DFT results

Calculations on Li2O (No. 136) ((001)-plane biaxial strain: +2%) with LDA yield a mean atomic volume of 9.3 Å³ per atom. As measured, unstrained Li2O (Fm-3m) has a volume of 8.26 Å³/atom (diffraction).
With PBEsol, we obtain for ordered Cd0.2Zn0.8Se0.2Te0.8 (No. 44) a wavenumber of the lowest-lying optical phonon at the Brillouin zone centre (negative if imaginary) of 40.11 cm-1.